[HSE06] X2-yttrium orthosilicate, (001)-plane biaxial strain: +2%, cell clamped out of plane: calculated E_gap = 6.3 eV; vs measured: unstrained Y2SiO5 (C2/c): optical gap 6.69 eV (8 K)
[r2SCAN+D4] Al4In2PSb5 (No. 156) (remark: doubtful: the gap is so narrow that the bands may be crossed or inverted): calculated E_gap = 0.1 eV
[HSE06] Pb4MgS3Se2 (I4mm) (remark: doubtful: the cell's symmetry or starting geometry may have kept it from a lower structure): calculated E_gap = 1.2 eV
[LDA] AlCu4Y5 (No. 123), at the lattice parameters of Sc5Cu4Al: calculated E_gap = 0.0 eV
[rVV10] C2H5N11O2 (No. 2), at 3 gigapascals: calculated E_gap = 1.6 eV
[HSE06] CsAuC2 (P42/mmc): calculated E_gap = 3.0 eV
[HSE06] CdHg2STe2 (No. 119): calculated E_gap = 0.5 eV
[HSE06+D3(BJ)] C12H4Br4O2 (P21/c), at 2 GPa: calculated E_gap = 1.5 eV
[HSE06] GaTeS (No. 14): calculated E_gap = 0.5 eV
[HSE06] TiSi (titanium monosilicide) (No. 123): calculated E_gap = 0.0 eV; vs measured: TiSi (Pnma): band gap 0 eV (metallic, no gap)
[HSE06] IrLaC2 (No. 76): calculated E_gap = 0.0 eV
[HISS] AlFeRu2 (No. 225), biaxially strained by +0.8% in the (110) plane (remark: not the ground state): calculated E_gap = 0.0 eV
[r2SCAN] BaCuZn2 (Cmcm), +1.5% uniaxial strain along [100], other dimensions held: calculated E_gap = 0.0 eV
[HSE06+D3] C5H11NO5 (No. 9), at 2 gigapascals: calculated E_gap = 6.9 eV
[SCAN] Sc3TiO (Pm-3m) (remark: not the ground state): calculated E_gap = 0.0 eV
[HSE06] Ba2CoOsO6 (P4/mmm), P4/mmm order with 33% unlike pairs: calculated E_gap = 0.0 eV
[HSE06] CrPt2Cd (P4/mmm), +2.4% uniaxial strain along [110]: calculated E_gap = 0.0 eV
[MS2] TlSnAgS3 (No. 63), (001)-plane biaxial strain: +1.6%, cell clamped out of plane: calculated E_gap = 0.5 eV
[HSE06] GaIn6As7 (No. 146), at the lattice parameters of In6GaP7: calculated E_gap = 1.1 eV
[SCAN+rVV10] CdNi4Y (No. 216), biaxially strained by -0.5% in the (001) plane: calculated E_gap = 0.0 eV
[HSE12s] MoSnSSe3 (No. 6): calculated E_gap = 0.0 eV
[HSE06] Sn2MoSe3Te3 (No. 156): calculated E_gap = 0.0 eV
[HSE06] NbBi3O7 (No. 20): calculated E_gap = 3.1 eV
[HSE06] FeSc3O6 (No. 148) (remark: not the ground state): calculated E_gap = 3.5 eV